We ran PBEsol on a Pb-on-Mn substitution (Pb_Mn) (site 2 of 2) in rhombohedral Mn3CrS6 (R-3, no. 148) (on 1 of 9 sublattice sites) and found that its ΔE_sub is 3.09 eV.
When ScZrRuGa (P4mm) is calculated with optPBE-vdW, the DOS within ~0.4 eV of E_F is 0.439 states/eV per atom.
When monoclinic InAlB4SbAs5 (Cm, no. 8) is calculated with PET-OMAD-S (machine-learned potential), the ΔH_f is 0.16 eV/atom.
We ran r2SCAN on Tl substituting for Hg (site 1 of 2) in Cd5Hg3Te8 (Fmm2) (1 in 6) and found that its lattice parameter along the a axis is 9.380 Å, its cell parameter along the b axis is 18.62 Å, its unit cell dimension c is 13.13 Å, its mean distance between the dopant and its 4 nearest neighbours is 3.032 Å and its atomic volume change ΔΩ/Ω_0 is 1.274 %.
We ran HISS on the orthorhombic Pt3PdGe2 (1 1 0) surface (Pmc21, no. 26) (9.9-Å-thick slab) and found that its calculated E_g is 0.00 eV.
When a neutral vacant S site (Va_S) (site 1 of 6) in trigonal PtSnHfS6 (P3m1, no. 156) (cell size N_atoms = 36) is calculated with N12-SX, the calculated largest gap near E_F is 0.924 eV and the calculated gap between the highest occupied and lowest unoccupied levels is 0.924 eV.
When monoclinic Ni7MnMg4 (P2/m, no. 10) (far configuration) is calculated with PBEsol (remark: doubtful), the spin polarisation of the electronic states near the Fermi level is 4.06 % and the total magnetic moment per cell is 6.552 μB.
When the monoclinic Sn3Ni3Au (0 1 0) surface (Cm, no. 8) (8.0-Å-thick slab) is calculated with r2SCAN, the specific surface energy is 1.22 J/m2.
We ran r2SCAN on Sr2Rh5Zn5 (Pmmm) and found that its lattice parameter along the a axis is 4.016 Å, its cell parameter along the b axis is 5.588 Å and its unit cell dimension c is 9.290 Å.
We ran HSE06 on a neutral W-on-Ru antisite (W_Ru) (next to 2 Mo, 8 Ru and 2 W) in hexagonal ordered W0.25Mo0.75Ru3 (P-6m2, no. 187) (48-atom host supercell, chemical potentials taken from the elemental phases) (remark: doubtful: it includes the strain energy of another functional's geometry) and found that its ΔE_f is 0.37 eV.
When the rhombohedral InSbSe2 (11-20) surface (R-3m, no. 166) (14.6-Å-thick slab) is calculated with r2SCAN, the vacuum work function is 4.09 eV.
When orthorhombic LaSi (lanthanum monosilicide) (Cmcm, no. 63) is calculated with PBEsol, the atomic volume is 24.6 Å³ per atom. In the lab, LaSi (Pnma) shows a volume of 25.16 Å³/atom (diffraction).
When a neutral vacant C site (Va_C) (next to 3 Ta and 3 W) in rhombohedral WTa2Hf2C5 (R-3m, no. 166) (40-atom host supercell, chemical potentials taken from the elemental phases) is calculated with r²SCAN+SOC (remark: doubtful: it includes the strain energy of another functional's geometry), the ΔE_f is -0.44 eV.
When the orthorhombic La4SbSe2S (1 1 0) surface (Imma, no. 74) (15.2-Å-thick slab) is calculated with r2SCAN (remark: doubtful), the DOS within ~0.2 eV of E_F is 0.485 states/eV per atom.
When a neutral vacant Pd site (Va_Pd) in tetragonal PdHf2H2 (I4/mmm, no. 139) (25-atom host supercell, chemical potentials taken from the elemental phases) is calculated with r2SCAN, the ΔE_f is 2.47 eV.
When a neutral vacant Sr site (Va_Sr) (next to 2 Ga and 5 Pt) in orthorhombic GaPt3Sr4 (Pmm2, no. 25) (cell size N_atoms = 32) is calculated with BLYP, the DOS within ~0.4 eV of E_F is 0.442 states/eV per atom.